First-principles data

[BEEF-vdW] TiVCoAl, (110) film, film thickness ~8 Å: calculated E_gap = 0.00 eV
[HISS] LiCaAs (space group Pnma): calculated E_gap = 2.15 eV
[DFT-HSE06] K2SrCd2O4(0 1 0) (space group C2/m, #12), d_slab = 7.4 Å: calculated E_gap = 2.82 eV
[DFT-r2SCAN] Pr2O2Te (space group I4/mmm, #139) (remark: doubtful: the cell isn't fully relaxed): calculated E_gap = 0.00 eV [measured: band gap = 2.6 eV (powder, diffuse reflectance)]
[DFT (LDA)] Sc4Co2Au(0001) (space group R-3m, #166), d_slab = 7.1 Å: calculated E_gap = 0.00 eV
[TASK] Ca2Al3(1 0 0) (space group Fdd2, #43), d_slab = 5.1 Å: calculated E_gap = 0.00 eV
[TM] CoPdP (space group P4/nmm, #129): calculated E_gap = 0.00 eV
[DFT-PBEsol] NiSi (space group Pmmn), (100) surface, 4.4 Å film: calculated E_gap = 0.00 eV [measured: bulk NiSi (Pnma): band gap = 0 eV (metallic, no gap)]